First-principles data

## Al3BP4 (space group Cm, No. 8)
PBEsol results
hole mass (harmonic mean over directions): 0.399 m_e

## TiTaO4 (space group P-4m2, No. 115)
PBE results
remark: doubtful: it includes the strain energy of another functional's geometry
formation energy: -2.70 eV per atom

## tetragonal SiS2
HSEsol results
calculated band gap: 3.94 eV

## VMoN2 (space group P-3m1, No. 164), -2.4% biaxial strain in the (0001) plane
MACE-MPA-0 (machine-learned potential) results
volume: 9.2 Å³ per atom

## Mg2SiGeO6 (space group Cm)
PBEsol results
shortest distance from Si to its first shell of neighbours: 1.634 Å
longest distance from Si to its first shell of neighbours: 1.634 Å

## NbN (space group Fm-3m)
PBE results
volume: 10.7 Å³ per atom
experimental value: volume 10.47 Å³/atom (diffraction)

## Mo3Fe3Ga2C2 (space group P-4m2, No. 115)
MACE-MPA-0 (machine-learned potential) results
bulk modulus: 230 GPa

## ordered Mg0.25Cd0.5Zn0.25O (space group P3m1, No. 156)
MACE-MPA-0 (machine-learned potential) results
remark: without LO-TO splitting
highest zone-center phonon: 559 cm⁻¹

## Cd3SeTe2 (space group Imm2, No. 44), +1.5% biaxial strain in the (010) plane
WC results
calculated band gap: 0.48 eV

## BaMg2P2 (space group P-3m1, No. 164), +2.25% biaxial strain in the (0001) plane
r2SCAN results
hole mass (harmonic mean over directions): 0.386 m_e

## HfNbTiO6 (space group P3m1, No. 156)
MACE-MPA-0 (machine-learned potential) results
remark: without LO-TO splitting
highest zone-center phonon: 557 cm⁻¹

## GaS, sheet, +2.4% biaxial strain in its plane
HSE06@PBE results
calculated band gap: 2.53 eV